Zn2KBO3Cl2 (space group R32, rhombohedral), -0.75% biaxial strain in the (0001) plane by HSE => lattice constant a 4.919 Å, lattice constant c 27.10 Å, density 2.627 g/cm³, mean distance to the nearest neighbour 1.901 Å, shortest distance from K to its first shell of neighbours 3.204 Å, longest distance from K to its first shell of neighbours 3.204 Å [experiment: unstrained Zn2KBO3Cl2 (R32): a = 4.962, c = 26.386 Å (293 K, X-ray diffraction)]
Pb6Se5Te (space group C2/m, monoclinic) by r²SCAN => lattice constant a 7.639 Å, lattice constant b 13.25 Å, lattice constant c 7.643 Å, density 8.047 g/cm³, mean distance to the nearest neighbour 3.079 Å, β of the conventional cell 109.5 °